First-principles data

Crystal, Symmetry, System, experiment, Theory, Remark, Result
In3Ga4AlN8, Pm, "neutral In interstitial, 32-atom cell", -, HSE06, -, theoretical largest Eg near the Fermi energy 1.449 eV; theoretical occupied-unoccupied gap 0.000 eV
YHBrI, -, sheet, -, HSE06, -, theoretical largest Eg near the Fermi energy 4.422 eV; theoretical occupied-unoccupied gap 4.422 eV
Cd3Zn2S4Te, Imm2, -, -, M06-HF, -, theoretical largest Eg near the Fermi energy 6.102 eV; theoretical occupied-unoccupied gap 6.102 eV
Ge2N2O, Cm, "W at the Ge position (WGe), 1/12 substitution", -, HSE06, -, theoretical largest Eg near the Fermi energy 2.342 eV; theoretical occupied-unoccupied gap 1.474 eV; total spin moment ms of the cell 2 μ_B
HfZrGe2O8, Pm, "Ga substituting for Ge (site 2 of 2), 1 in 8", -, HSE06, "doubtful: the moment doesn't fit the electron count, so bands are partly filled on this k-mesh", theoretical largest Eg near the Fermi energy 3.706 eV; theoretical occupied-unoccupied gap 0.000 eV; total spin moment ms of the cell 0.500 μ_B; maximum site-projected spin moment 0.088 μ_B
ordered AlAs0.75Sb0.25, Cm, "In at the Al position (InAl) (site 3 of 6), 1/24 substitution", -, HSE06, -, theoretical largest Eg near the Fermi energy 1.709 eV; theoretical occupied-unoccupied gap 1.709 eV
BaAl2S2Se2, Cccm, -, -, mBEEF, -, theoretical largest Eg near the Fermi energy 3.978 eV; theoretical occupied-unoccupied gap 3.978 eV
Zn4SSeTe2, R3m, "I at the Se position (ISe) (site 2 of 2), 1/6 substitution", -, LDA, -, theoretical largest Eg near the Fermi energy 0.311 eV; theoretical occupied-unoccupied gap 0.000 eV
CdSnO3, Pnma, -, optical gap = 3.0 eV (at an unstated temperature), HSE06, -, theoretical largest Eg near the Fermi energy 2.613 eV; theoretical occupied-unoccupied gap 2.613 eV
GaAl3P2Sb2, Cm, "Si at the P position (SiP) (next to 2 Al and 2 Ga), 1/12 substitution", -, HSE06, -, theoretical largest Eg near the Fermi energy 1.211 eV; theoretical occupied-unoccupied gap 0.000 eV
ZnAl2O4 spinel, -, "Ag at the Al position (AgAl), 25% Ag substitution", -, r2SCAN, "doubtful: a missing or small moment may come from starting with too little spin, or none", theoretical largest Eg near the Fermi energy 2.198 eV; theoretical occupied-unoccupied gap 0.000 eV
WMoS2Te2, Pmm2, "Fe substituting for Mo (10-fold site), 1 in 4", -, HSE06, -, theoretical largest Eg near the Fermi energy 0.874 eV; theoretical occupied-unoccupied gap 0.874 eV